Computed values

| Crystal | Symmetry | Case | Functional | Remark | Result | expt. |
|---|---|---|---|---|---|---|
| lanthanum copper cobalt phosphide (LaCuCoP2) | I-4m2, No. 119 | (100) slab, 3.9 Å thin film | PBEsol | - | work function 4.09 eV | - |
| SnGeBi4Te8 | P2/m, No. 10 | 2D sheet, layer number N = 1 | r2SCAN | - | hole mass (harmonic mean over directions) 0.433 m_e | - |
| HfPd14Ag intermetallic | P4/mmm, No. 123 | - | r2SCAN | - | density of states within about 0.4 eV of the Fermi level 1.050 states/eV per atom | - |
| FePtNi5 intermetallic | R3m, No. 160 | Co atom occupying a Ni lattice site (Co_Ni) (site 3 of 5), doped with 20% cobalt | rev-vdW-DF2 | - | density of states within about 0.4 eV of the Fermi level 1.248 states/eV per atom; spin polarisation near the Fermi level -54.96 %; net spin moment of the cell 7.014 μB; largest spin moment on one atom 2.527 μB | - |
| sodium chromate (Na2CrO4) | I-42m, No. 121 | - | PBEsol | - | volume 17.6 Å³/atom | Na2CrO4 (Cmcm): volume = 13.84 Å³/atom (diffraction) |
| strontium orthogermanate (Sr2GeO4) | P21/c, No. 14 | Ru atom occupying a Ge lattice site (Ru_Ge), substitution level 1/4 | HSE06 | - | theoretical gap between filled and empty levels 2.682 eV | - |
| potassium manganese hydride (K3MnH5) | I4/mcm, No. 140 | neutral H vacancy (V_H) (1-fold site), vs. pure elements, 36 atoms/cell | LDA | not the ground state; doubtful: it includes the strain energy of another functional's geometry | defect formation energy 1.15 eV | - |
| cesium barium iodide (Cs2BaI4) | C2/m, No. 12 | (010) slab, 12.7 Å thin film | PBEsol | - | theoretical band gap 3.09 eV | - |
| HgZn7SeTe7 | Pm, No. 6 | neutral Se-on-Te antisite defect (Se_Te) (site 7 of 7), vs. pure elements, 32 atoms/cell | HSE06 | doubtful: it includes the strain energy of another functional's geometry | defect formation energy -0.28 eV | - |
| LaYPt2 intermetallic | Amm2, No. 38 | - | HSE06 | - | density of states within about 0.4 eV of the Fermi level 0.548 states/eV per atom | - |
| Mn2IrRhCo2Al2 | P-4m2, No. 115 | Ru atom occupying an Ir lattice site (Ru_Ir), substitution level 1/4 | r²SCAN+rVV10 | - | density of states within about 0.4 eV of the Fermi level 0.717 states/eV per atom; spin polarisation near the Fermi level 30.79 %; net spin moment of the cell 32.8 μB; largest spin moment on one atom 3.255 μB | - |
| Mo4Cr9 intermetallic | R-3m, No. 166 | - | HSE06 | - | volume 12.6 Å³/atom | - |
| W2MoSe4Te2 | Cm, No. 8 | - | HSE06+D3 | - | theoretical band gap 1.40 eV | - |
| Li2BaO2 | P-3m1 | - | rigid-ion Morse (force field) | - | elastic constant C44 43.43 GPa; Poisson's ratio (Hill average) 0.295; longitudinal speed of sound in a polycrystal 4.859 km/s; transverse speed of sound in a polycrystal 2.620 km/s; elastic Debye temperature 369.6 K | - |
| mercury zinc sulfide (Hg2Zn3S5) | Cm, No. 8 | Al atom occupying a Zn lattice site (Al_Zn) (site 3 of 3), substitution level 1/9 | PET-MAD-S 1.6 (machine-learned potential) | - | substitution energy -0.54 eV | - |
| HfPt2Se3Te3 | Cm, No. 8 | 2D sheet, 2 monolayers | rVV10 | - | electron affinity 4.78 eV | - |
| BiSb5SeTe8 | Cm, No. 8 | 2D sheet, 2 monolayers | HSE06+D3 | - | theoretical band gap 0.78 eV | - |
| Sr2Rh3Sb4 | Fmmm | (001) surface, 6.6 Å film | PBEsol | - | work function 3.78 eV | - |
| RuNi2Cu2Al5 intermetallic | P4/mmm, No. 123 | (110) slab, 4.2 Å thin film | PET-OMat-S (machine-learned potential) | - | surface energy 1.51 J/m2 | - |
| La6AsS5 | C2/m, No. 12 | - | r2SCAN | - | density of states within about 0.4 eV of the Fermi level 0.485 states/eV per atom | - |
| calcium nickel silver germanide (CaNiAgGe) | P4/nmm, No. 129 | - | SevenNet-l3i5 (machine-learned potential) | - | volume 20.0 Å³/atom | - |
| scandium titanium ruthenium silicide (Sc2TiRu3Si3) | Amm2, No. 38 | (010) slab, 11.6 Å thin film | HSE12 | - | work function 3.90 eV | - |
| Mg3ZnN | Pm-3m | - | PET-MAD-S 1.6 (machine-learned potential) | - | Poisson's ratio (Hill average) 0.226; longitudinal speed of sound in a polycrystal 6.556 km/s; transverse speed of sound in a polycrystal 3.900 km/s; elastic Debye temperature 519.3 K | - |
| Pd4Sn intermetallic | Fdd2, No. 43 | (100) slab, 4.8 Å thin film | HSE06 | doubtful: the cells may differ in a second way, such as a distortion that only some of them made, so their differences needn't come from the stated change | density of states within about 0.2 eV of the Fermi level 0.446 states/eV per atom | - |
| Cd3ZnSe2Te2 | Amm2 | neutral Zn vacancy, 32-atom cell | r2SCAN | - | theoretical widest gap near the Fermi level 1.183 eV; theoretical gap between filled and empty levels 0.000 eV | - |
| mercury tin selenide (HgSnSe) | P3m1, No. 156 | (11-20) slab, 6.2 Å thin film | LDA | - | electron affinity 3.75 eV | - |
| (110)-oriented gadolinium chromate(V) zircon surface | - | 5.1 Å thin film | HSE06 | - | net moment 1.33 μB/atom | - |
| Sr2Cu intermetallic | I4/mcm, No. 140 | (100) slab, 11.4 Å thin film | N12 | doubtful: the cells may differ in a second way, such as a distortion that only some of them made, so their differences needn't come from the stated change | work function 2.31 eV | - |
| PtPd4Cu4 | I4/mmm | (110) surface, 11.4 Å film | HSE06 | - | work function 4.90 eV | - |
| TiCu2Al | Fm-3m | Ge substituting for Al, 1 in 8 | HSE06 | - | density of states within about 0.4 eV of the Fermi level 0.344 states/eV per atom | - |
| titanium tungsten molybdenum sulfide (Ti2WMoS8) | Imm2, No. 44 | neutral W-on-Ti antisite defect (W_Ti), 24-atom supercell | r²SCAN+D3(BJ) | - | mean outward shift of the defect site's first shell of neighbours -0.019 Å; largest shift of a host atom 0.028 Å | - |
| Fe6Co5Ni intermetallic | P-3m1, No. 164 | - | PBEsol | without LO-TO splitting | top optical phonon 273 cm-1 | - |